Computed values

At the BLYP level, MgO2Zn [#115] (+2% [001] uniaxial strain, lateral dimensions fixed) shows a calculated minimum direct band gap of 1.918 eV. As measured, MgO2Zn (alloy, P63mc) has a band gap of 4.5 eV (film).
At the DD-r2SCANH level, Br6CdCsSc [#149] shows a calculated minimum direct band gap of 6.003 eV.